[DFT-r2SCAN] rock-salt SrO (space group Fm-3m), (110)-oriented surface, 3.6-Å-thick slab: CBM depth below vacuum = 1.0 eV [experiment: SrO (Fm-3m): electron affinity = 1 eV]
[PET-OMAD-S (machine-learned potential)] Sc3AlN4 (space group C2/m), (010) surface, 7.8 Å film: γ_surf = 2.8 J/m²
[DFT-PBEsol] LaYTaNbO8 (space group C2): m_h* (harmonic average over directions) = 1.832 m₀, excess enthalpy over a mechanical mixture of C2 LaYNb2O8 and C2 LaYTa2O8 = 0.335 meV/atom
[DFT (LDA)] Ag, (001)-oriented surface, 8.3-Å-thick slab (remark: doubtful: it includes the strain energy of another functional's geometry): γ_surf = 1.2 J/m² [experiment: Ag (Fm-3m): mean surface energy = 1.14 J/m² (crystal-vapour)]
[MACE-MPA-0 (machine-learned potential)] Ga2CO (space group P3m1): single-crystal elastic constant C44 = 40.87 GPa
[DFT-PBEsol] SnGe2SeTe2 (space group P3m1), neutral Sn vacancy (VSn), 24 atoms per supercell, pure elements as reference (remark: doubtful: it includes the strain energy of another functional's geometry): E_f = 1.3 eV
[DFT-PBE] Ga3Y (space group P6_3/mmc), (0001)-oriented surface, 4.5-Å-thick slab: work function Φ = 3.7 eV
[PBE+D3] InCuSSe (space group Pmm2), neutral Se vacancy (VSe), periodic cell with 32 atoms: calculated maximum gap around the Fermi energy = 0.502 eV, calculated E_LUMO − E_HOMO = 0.502 eV [experiment: undoped InCuSSe (alloy, I-42d): band gap = 1.2 eV]
[DFT-PBE] In2GaAs3 (space group P3m1), (11-20) surface, 8.4 Å film: VBM depth below vacuum = 4.9 eV
[HSE06@PBE] CuPt-ordered InGaP2 (space group R3m), (11-20) surface, 8.1 Å film: calculated E_g = 2.0 eV [experiment: bulk Ga0.5In0.5P (CuPt-ordered, R3m): band gap = 1.85 eV (298 K, ordered alloy, smallest gap observed)]
[DFT-PBEsol] Ba2SrPt3Sb3 (space group R32), (10-10) surface, 6.8 Å film: density of states within about 0.2 eV of the Fermi energy = 0.423 states/eV per atom
[DFT-PBEsol] SrBaF2ClI (space group Pm), Te substitutional on Cl (TeCl) (9-fold site), 25% Te-doped: calculated maximum gap around the Fermi energy = 2.851 eV, calculated E_LUMO − E_HOMO = 0.349 eV